When Ga2 In1 N3 [Imm2] (under biaxial strain of -1% in the (100) plane) is calculated with hybrid DFT (HSE06), the calculated smallest direct gap is 2.020 eV.
When strontium thioaluminate (SrAl2S4) [I422] is calculated with TASK, the calculated smallest direct gap is 5.643 eV.
We ran hybrid DFT (HSE06) on Rb2PbSe2O8 [R-3m] (on the lattice of K2PbSe2O8) and found that its calculated smallest direct gap is 5.724 eV.
When C4 Hf1 Si1 Ti2 [P3m1] (under biaxial strain of +0.8% in the (0001) plane) is calculated with DD-RSH-CAM, the calculated smallest direct gap is 1.475 eV.
We ran hybrid DFT (HSE06) on ordered BiAl0.75Ga0.25O3 [P-1] (keeping the Y4Al3GaO12 lattice) and found that its calculated smallest direct gap is 3.957 eV.
When rhombohedral BTO (uniaxially strained by +1.5% along [11-20]) is calculated with hybrid DFT (HSE06), the calculated smallest direct gap is 4.121 eV. As measured, unstrained BaTiO3 (tetragonal, P4mm) has a smallest direct gap of 3.05 eV (single crystal, 298 K, from k^2 extrapolation, optical absorption edge).
We ran GW (G0W0 from HSE06) on Al1 Br6 La1 [Fm-3m] and found that its calculated smallest direct gap is 5.267 eV.
We ran HSE06+D3 on CuAu-ordered copper aluminium diselenide (uniaxially strained by +1.6% along [110]) and found that its calculated smallest direct gap is 2.087 eV, its energy relative to the unstrained cell is 0.660 meV/atom and its uniaxial stress, positive in tension is 0.673 GPa. As measured, unstrained CuAlSe2 (I-42d) has a band gap of 2.5 eV (optical absorption and thermoreflectance).
When CsRb2Ir3Se6 [Cm] is calculated with DFT-PBEsol, the calculated smallest direct gap is 1.090 eV.
When monoclinic aluminium niobate is calculated with vdW-DF-cx, the calculated smallest direct gap is 3.740 eV.
When ordered Ba0.5Sr0.5AgSb [P-3m1] is calculated with hybrid DFT (HSE06), the calculated smallest direct gap is 0.977 eV.
We ran hybrid DFT (HSE06) on ordered Cs0.5Na0.5InBr2 [P2/m] and found that its calculated smallest direct gap is 2.919 eV, its hole mass (harmonic mean over directions) is 1.074 m_e, its shear modulus (Hill average) is 5.42 GPa, its Young's modulus (Hill average) is 14.34 GPa, its Poisson's ratio (Hill average) is 0.324 and its longitudinal speed of sound in a polycrystal is 2.346 km/s.
We ran DFT (r2SCAN) on Be1 Cu2 I4 [I-42m] and found that its calculated smallest direct gap is 2.742 eV.
When TlLaTe2 [R3m] (on the lattice of KLaTe2) is calculated with PBE0, the calculated smallest direct gap is 3.177 eV.
We ran DD-RSH-CAM on ordered Cd0.5Zn0.5S0.75Se0.25 [Pmm2] and found that its calculated smallest direct gap is 2.776 eV.
When quicklime (CaO) [Cmcm] is calculated with hybrid DFT (HSE06), the calculated smallest direct gap is 4.909 eV. As measured, CaO (NaCl structure, Fm-3m) has a smallest direct gap of 6.88 eV (2 K, at X).
When ordered AlP0.5Sb0.5 [Pmc2_1] (at a pressure of 2 GPa) is calculated with HLE17, the calculated smallest direct gap is 1.611 eV.
When Au1 F1 S1 Sr1 [P4/nmm] is calculated with hybrid DFT (HSE06), the calculated smallest direct gap is 1.333 eV and the hole mass (harmonic mean over directions) is 0.850 m_e.
We ran revPBE0 on TiPdGe [F-43m] (+0.75% biaxial strain in the (110) plane) and found that its calculated smallest direct gap is 2.602 eV, its energy relative to the unstrained cell is 1.675 meV/atom and its mean in-plane stress, positive in tension is 1.850 GPa.
When yttrium(III) sulfide (Y2S3) [P-3m1] is calculated with hybrid DFT (HSE06), the calculated smallest direct gap is 2.968 eV. Experiment gives Y2S3 (monoclinic, P21/m) a band gap of 2.58 eV.
We ran DFT (r2SCAN) on ordered Ge0.5Si0.5C [P-4m2] (under biaxial strain of +1% in the (001) plane) and found that its calculated smallest direct gap is 2.119 eV.
We ran DFT (r2SCAN) on barium magnesium fluoride (BaMgF4) [Cmcm] and found that its calculated smallest direct gap is 8.159 eV. In the lab, BaMgF4 (Cmc21) shows an optical gap of 9.5 eV (absorption onset from transmission and excitation spectra).
We ran DFT (r2SCAN) on B1 Ca1 N3 Sr2 [P4/mmm] and found that its calculated smallest direct gap is 1.247 eV.
When ordered Hg0.25Mg0.75Te [Amm2] (uniaxially strained by +2% along [001]) is calculated with CAM-B3LYP, the calculated smallest direct gap is 4.256 eV.
When zirconium(IV) nitride (Zr3N4) [R-3m] is calculated with hybrid DFT (HSE06), the calculated smallest direct gap is 2.067 eV. Measurements on Zr3N4 (cubic (c-Zr3N4), I-43d) find a band gap of 1.6 eV.
When O6 Sc2 Sr3 [I4/mmm] (under biaxial strain of +2.4% in the (001) plane) is calculated with vdW-DF3-opt1, the calculated smallest direct gap is 2.709 eV.
When ordered CdPbS0.5Te1.5 [P3m1] is calculated with vdW-DF3-opt1, the calculated smallest direct gap is 1.240 eV.
We ran hybrid DFT (HSE06) on ordered MgS0.8Te0.2 [I-4m2] (under biaxial strain of -1% in the (001) plane) and found that its calculated smallest direct gap is 2.797 eV.
We ran r²SCAN+D3(BJ)-ATM on Cl2 I4 K2 Zr1 [C2/m] and found that its calculated smallest direct gap is 2.060 eV.
We ran hybrid DFT (HSE06) on Cs2SnF3Br [I4mm] and found that its calculated smallest direct gap is 4.691 eV and its hole mass (harmonic mean over directions) is 1.269 m_e.
We ran hybrid DFT (HSE06) on As4 Be1 Cd1 Si2 [I-4] (uniaxially strained by -1.5% along [001]) and found that its calculated smallest direct gap is 1.826 eV, its energy relative to the unstrained cell is 1.276 meV/atom and its uniaxial stress, positive in tension is -1.256 GPa.
When Cd2STe [P3m1] is calculated with BEEF-vdW (remark: doubtful: the gap is so narrow that the bands may be crossed or inverted), the calculated smallest direct gap is 0.060 eV.